Simulation summary

TaSSe (P21/m) | r²SCAN+D3(BJ) (remark: doubtful: it includes the strain energy of another functional's geometry) | heat of formation: -1.07 eV atom⁻¹
SnGeSi4 (C2221) | TPSS (remark: doubtful: it includes the strain energy of another functional's geometry) | heat of formation: 0.10 eV atom⁻¹
marcasite-type iron diselenide (Pnnm) | LDA | heat of formation: -0.44 eV atom⁻¹ [observed: formation enthalpy = -108.7 kJ/mol (powder, 298.15 K, assessed thermochemical data)]
GaInSSe (P3m1) | LDA (remark: doubtful: it includes the strain energy of another functional's geometry) | heat of formation: -0.54 eV atom⁻¹
Heusler AlCu2Zr (Fm-3m) | SevenNet-l3i5 (machine-learned potential) | heat of formation: -0.37 eV atom⁻¹
ZrHf2SeS5, 2D form | PET-MAD-S 1.6 (machine-learned potential) | heat of formation: -1.77 eV atom⁻¹
ZrPtP2F2 (Pm), sheet, 1 layer | PBE+D3(BJ) | heat of formation: -1.50 eV atom⁻¹
niobium zirconium nitride (Nb3Zr2N5) (C2/m) | SevenNet-0 (machine-learned potential) | heat of formation: -1.26 eV atom⁻¹
ordered Ge0.5Si0.5O2 (P21) | PBEsol | heat of formation: -2.28 eV atom⁻¹
LaY (P3m1) | vdW-DF2 (remark: doubtful: it includes the strain energy of another functional's geometry) | heat of formation: 0.03 eV atom⁻¹
zinc-blende InSb (F-43m) | PET-MAD-S 1.6 (machine-learned potential) | heat of formation: -0.24 eV atom⁻¹ [observed: formation enthalpy = -30.5 kJ/mol]
Zr2Cd2P3Cl3 (C2/m) | PBE+D3(BJ) | heat of formation: -0.80 eV atom⁻¹
niobium titanium vanadium oxide (Nb2TiVO8) (Cm) | LDA | heat of formation: -2.94 eV atom⁻¹
Zn3Cd2S4Se (Cm) | PBEsol | heat of formation: -0.70 eV atom⁻¹
rock salt scandium mononitride | PBEsol (remark: doubtful: it includes the strain energy of another functional's geometry) | heat of formation: -2.08 eV atom⁻¹ [observed: formation enthalpy = -284.5 kJ/mol (single crystal, 298 K)]
Fe3Ru intermetallic (Pm-3m) | PET-OMat-S (machine-learned potential) | heat of formation: 0.14 eV atom⁻¹
rubidium potassium aluminum fluoride (RbKAl2F8) (Cmmm) | LDA (remark: doubtful: it includes the strain energy of another functional's geometry) | heat of formation: -3.65 eV atom⁻¹
TaAsP (P2/m) | SevenNet-l3i5 (machine-learned potential) | heat of formation: -0.54 eV atom⁻¹
SnPb2S3 (I4/mmm) | SevenNet-l3i5 (machine-learned potential) | heat of formation: -0.50 eV atom⁻¹
tin platinum selenide (SnPtSe4) (P2/m) | rev-vdW-DF2 (remark: doubtful: it includes the strain energy of another functional's geometry) | heat of formation: -0.34 eV atom⁻¹
tungsten molybdenum nitride (WMoN) (P2/m) | PBE | heat of formation: -0.17 eV atom⁻¹
ordered WS0.5Se1.5 (P2/m), 2D form, 1-layer | PBE+D3(BJ) | heat of formation: -0.55 eV atom⁻¹
aluminum trichloride (C2/m), 2D form, 1-layer | PET-MAD-S 1.6+D3(BJ) (machine-learned potential) | heat of formation: -1.80 eV atom⁻¹
In5As3Sb2 (Cm) | PBEsol+D3(BJ) | heat of formation: -0.08 eV atom⁻¹
YNiAl intermetallic (P-62m) | MACE-MPA-0 (machine-learned potential) | heat of formation: -0.61 eV atom⁻¹
SnVSSe3 (Cm), 2D form, 1-layer | PET-OMat-S (machine-learned potential) (remark: doubtful: it includes the strain energy of another functional's geometry) | heat of formation: -0.46 eV atom⁻¹
Hf2Nb4B5 (C2) | LDA (remark: doubtful: it includes the strain energy of another functional's geometry) | heat of formation: -0.49 eV atom⁻¹
MoRu intermetallic (P-6m2) | PBEsol | heat of formation: 0.07 eV atom⁻¹
chalcopyrite lithium gallium ditelluride | LDA | heat of formation: -0.58 eV atom⁻¹
Ti3Nb (I4/mmm) | PBE | heat of formation: 0.08 eV atom⁻¹
barium niobium sulfide (BaNbS3) (P63/mmc) | MACE-MPA-0 (machine-learned potential) | heat of formation: -1.47 eV atom⁻¹
Al2NP (R3m) | PBE (remark: doubtful: it includes the strain energy of another functional's geometry) | heat of formation: -0.64 eV atom⁻¹